- NaP (sodium monophosphide) in P2_12_12_1, no. 19: r²SCAN (remark: signs depend on the cell's orientation) piezoelectric modulus e14 0.07 C/m2, piezoelectric modulus e25 0.37 C/m2, piezoelectric modulus e36 -0.32 C/m2
- Cs2S (caesium sulfide) in Pnma, no. 62: r2SCAN+rVV10 Cs RMS displacement per axis at 298 K 0.178 Å, S RMS displacement per axis at 298 K 0.170 Å
- AlB2-type Ga2Ba in P6/mmm, no. 191: r²SCAN dω/dP of the highest-frequency phonon 5.1 cm-1/GPa, mode gamma of the highest-energy phonon 1.08, minimum mode Grüneisen parameter γ_min (ω ≥ 50 cm-1) 0.9, bulk modulus of elasticity 41 GPa
- ordered In0.5Ga0.5N in I-42d, no. 122, at 300 K: r²SCAN a-axis phonon thermal conductivity κph 64 W/mK, phonon thermal conductivity along b 64 W/mK, lattice thermal conductivity along [001] 61 W/mK
- La2HfSe5 in Pnma: r²SCAN r.m.s. amplitude of vibration of lanthanum parallel to the a axis at 298 K 0.099 Å, RMS atomic displacement (La, b axis, 298 K) 0.080 Å, 298 K rms displacement ⟨u_c²⟩^(1/2) of lanthanum atoms 0.094 Å, r.m.s. amplitude of vibration of hafnium parallel to the a axis at 298 K 0.084 Å, RMS atomic displacement (Hf, b axis, 298 K) 0.084 Å, 298 K rms displacement ⟨u_c²⟩^(1/2) of hafnium atoms 0.080 Å
- BaTi2P4O14 in C2/c, no. 15: r2SCAN+U magnetic moment 0.10 μ_B/atom
- zircon erbium orthovanadate: r²SCAN (remark: without LO-TO splitting) ω_max(Γ) 924 cm-1; vs experiment: highest zone-centre phonon 890 cm⁻¹ (Raman)
- Ba3P2Se4O4 in P-1, no. 2, at 300 K: r²SCAN lattice heat conductivity 0.43 W/mK, lattice thermal conductivity without isotope scattering 0.43 W/mK, lattice thermal conductivity at a grain size of 100 nm 0.41 W/mK, phonon thermal diffusivity Dph 0.29 mm²/s, constant-volume volumetric heat capacity ρc_v 1.48 MJ/(m³ K), heat-capacity-weighted anharmonic linewidth (% of frequency) 5.9
- SnP2Se6 in R3, at 600 K: r2SCAN+rVV10 lattice thermal conductivity along the a axis within a single 100 nm grain 1.1 W/mK, intragrain lattice thermal conductivity along b for a grain size of 100 nm 1.1 W/mK, intragrain lattice thermal conductivity along c for a grain size of 100 nm 0.33 W/mK
- stannite CZTS: r²SCAN upper limit of the phonon spectrum 358 cm-1, frequency of the uppermost LO branch as q → 0 356 cm-1, phonon band center 198 cm-1, Debye temperature from the mean phonon frequency 380 K, maximum phonon gap width Δω_max 70 cm-1, zero-point vibrational energy (ZPVE) 36.8 meV/atom; vs experiment: Cu2ZnSnS4 (I-4): Debye temperature 302 K (single crystal, calorimetric, heat capacity below 7 K)
- La3YO6 in Ia-3: r²SCAN frequency of the strongest IR mode 265 cm-1, IIR of the strongest band 3918 km/mol, total IR intensity 9055 km/mol, highest infrared-active longitudinal optical mode frequency 551 cm-1
- BiInNi2Zr2 in I-42d, no. 122: r²SCAN mean on-site interatomic force constant (IFC) for Zr 161 N/m, mean on-site interatomic force constant (IFC) for Ni 134 N/m, mean on-site interatomic force constant (IFC) for In 148 N/m, mean on-site interatomic force constant (IFC) for Bi 172 N/m